Calculated properties

Within r²SCAN, LiSn (space group P2/m) is found to have a total magnetic moment per atom of 0.00 μ_B/atom.
Within r2SCAN+rVV10, Pb2ReO4F3 (space group Cc) is found to have a total magnetic moment per atom of 0.00 μ_B/atom.
Within r²SCAN, CdThF6 (space group Pmma) is found to have a total magnetic moment per atom of 0.00 μ_B/atom.
CsLi(ClO4)2 (space group C2) was studied in HSE, where its total magnetic moment per atom equals 0.00 μ_B/atom.
Within r2SCAN+rVV10, LaBi2 (space group C2/m) is found to have a total magnetic moment per atom of 0.00 μ_B/atom.
Within HSE, AgF2 (argentic fluoride) (space group P4_12_12) is found to have a total magnetic moment per atom of 0.00 μ_B/atom.
Within r²SCAN, Fe2TcGa (space group Fm-3m) is found to have a total magnetic moment per atom of 0.00 μ_B/atom.
CsNbCl6 (space group F-43m) was studied in r2SCAN+rVV10, where its total magnetic moment per atom equals 0.00 μ_B/atom.
Hf2NbO6Br (space group Pm) was studied in r2SCAN+rVV10, where its total magnetic moment per atom equals 0.00 μ_B/atom.
Within r²SCAN, IrP3H3 (space group C2/m) is found to have a total magnetic moment per atom of 0.00 μ_B/atom.
In experiments on PrCuSb2 (P4/nmm), the saturation moment per atom is 0.35 μB (layered tetragonal, single crystal, in a saturating field, along c, 3 K, SQUID magnetisation). Within r2SCAN+rVV10, PrCuSb2 (space group P4/nmm) (remark: 4f moments left out) is found to have a total magnetic moment per atom of 0.00 μ_B/atom.
Within r²SCAN, Cd3C2O5(CO3)2 (space group C2) is found to have a total magnetic moment per atom of 0.00 μ_B/atom.
Zr5MnPb3 (space group P6_3/mcm) was studied in r²SCAN, where its total magnetic moment per atom equals 0.00 μ_B/atom.
Within r²SCAN, KBa2OsO6 (space group P21/c) (remark: the magnetic order is undecided) is found to have a total magnetic moment per atom of 0.10 μ_B/atom.
MnV2F6 (space group P4_2/mnm) was studied in GGA-PBE, where its total magnetic moment per atom equals 0.11 μ_B/atom.
Within r²SCAN, AgSbN2F6 (space group P-1) is found to have a total magnetic moment per atom of 0.00 μ_B/atom.
Within r²SCAN, BaMgMn4As4 (space group I4mm) is found to have a total magnetic moment per atom of 0.00 μ_B/atom.
Within GGA-PBE, LiCrVCl6 (space group Pnn2) is found to have a total magnetic moment per atom of 0.67 μ_B/atom.
Within r²SCAN, ScAgSn2 (space group P4/mmm) is found to have a total magnetic moment per atom of 0.00 μ_B/atom.
Within r²SCAN, Cs4Li2Pr4Bi5 (space group P-3m1) (remark: 4f moments left out) is found to have a total magnetic moment per atom of 0.06 μ_B/atom.
MnO2 (manganese(IV) oxide) (space group R-3m) was studied in r2SCAN+rVV10 (remark: the magnetic order is undecided), where its total magnetic moment per atom equals 0.00 μ_B/atom.
Within GGA-PBE, NpOsPt (space group Cm) is found to have a total magnetic moment per atom of 1.19 μ_B/atom.
NaTlSn2 (space group I4/mmm) was studied in r²SCAN, where its total magnetic moment per atom equals 0.00 μ_B/atom.
Within r2SCAN+U, Ni3TeO6 (trinickel tellurate) (space group P1) (remark: the magnetic order is undecided) is found to have a total magnetic moment per atom of 0.00 μ_B/atom.
Na2TlBi5 (space group I4/mmm) was studied in r²SCAN, where its total magnetic moment per atom equals 0.00 μ_B/atom.
Sc2Mn3Rh (space group Cmcm) was studied in r²SCAN, where its total magnetic moment per atom equals 0.00 μ_B/atom.
Within r²SCAN, MnZrS2 (space group P6_3/mmc) is found to have a total magnetic moment per atom of 0.00 μ_B/atom.
Within r²SCAN, Lu4PtGa12 (space group Im-3m) is found to have a total magnetic moment per atom of 0.00 μ_B/atom.
Within LDA, MnBe3 (space group Pm-3m) is found to have a total magnetic moment per atom of 0.18 μ_B/atom.
Within r²SCAN, BiReO4(TeO3) (space group Pmn21) is found to have a total magnetic moment per atom of 0.00 μ_B/atom.
Li3SbO4 (lithium orthoantimonate) (space group P-1) was studied in r²SCAN, where its total magnetic moment per atom equals 0.00 μ_B/atom.
Within r²SCAN, Cs2Tl2Al3F13 (space group P4mm) is found to have a total magnetic moment per atom of 0.00 μ_B/atom.